Computed values

GLLB-SC gives ordered NaSe₀.₅S₀.₅ [P6₃mc, no. 186] (+1.6% biaxial strain in the (10-10) plane) an electron effective mass of 0.48 electron masses.

r2SCAN predicts that Al₄Ni₃Ag [P4̄m2, no. 115] (+1.6% uniaxial strain along [001], other dimensions held) has a density of states within about 0.2 eV of the Fermi level of 0.321 states/eV per atom, an energy relative to the unstrained cell of 2.105 meV/atom and a uniaxial stress, positive in tension of 3.256 GPa.

PBEsol+DMFT gives VHfTaS₆ [R3̄, no. 148] (R-3 order with 100% unlike pairs) a largest lasting moment of a d shell in the paramagnet of 1.823 μB, a largest instantaneous moment of a d shell of 2.301 μB and a mass enhancement of the quasiparticles of 3.275.

MACE-MPA-0 (machine-learned potential) gives Mn₄CdGaC₂ [P6̄m2, no. 187] a shear modulus (Hill average) of 68.75 GPa, a Young's modulus (Hill average) of 168.9 GPa, an elastic constant C11 of 238.5 GPa, an elastic constant C12 of 66.69 GPa, an elastic constant C13 of 47.77 GPa and an elastic constant C33 of 156.4 GPa.

GFN1-xTB (tight binding) predicts that Ti₃NiS₆ [R3̄, no. 148] (-0.8% biaxial strain in the (0001) plane) (remark: doubtful: it relaxed to a cell whose proportions differ from the given one's by over 8%) has a volume of 17.0 Å³ per atom. In the lab, unstrained Ti3NiS6 (R-3) shows a volume of 16.95 Å³/atom (diffraction).

r2SCAN+D3(BJ) gives H₅NCl₂ [Imm2, no. 44] (+3.6% shear strain between [010] and [001]) an energy relative to the unstrained cell of 0.172 meV/atom and a shear stress of 0.106 GPa.

AK13 predicts that Pb₃CdSnS₅ [R3m, no. 160] has a hole mass (harmonic mean over directions) of 0.320 m_e.

HSE06 predicts that β-molybdenum monoboride [Cmcm, no. 63] (+1% biaxial strain in the (100) plane) has a volume of 10.3 Å³ per atom. Measurements on unstrained MoB (I41/amd) find a volume of 10.23 Å³/atom (diffraction).

r2SCAN gives CrMo₂Si₂C₅ [P3m1, no. 156] a reflectance at 589 nm of 45.91 %, a refractive index at 589 nm of 2.757, an extinction coefficient at 589 nm of 2.505, a refractive index at 193 nm of 1.783 and an extinction coefficient at 193 nm of 1.813.

PBEsol+D3(BJ) gives ZnPbHg₆Te₈ [Pm, no. 6] a density of states within about 0.4 eV of the Fermi level of 0.130 states/eV per atom.

PBEsol predicts that Sc₂MnCuC [P4/mmm, no. 123] (remark: not the ground state) has a density of states within about 0.2 eV of the Fermi level of 0.957 states/eV per atom, a spin polarisation near the Fermi level of -48.72 %, a largest spin moment on one atom of 1.468 μB, a magnetocrystalline anisotropy per volume (positive for an easy axis) of -0.622 MJ/m³, an orbital moment of the most magnetic element of 0.025 μB and a shear modulus (Hill average) of 69.17 GPa.

r2SCAN+D3(BJ) predicts that VTeS [P2/m, no. 10] (spins alternating (010) planes) has a volume of 21.4 Å³ per atom.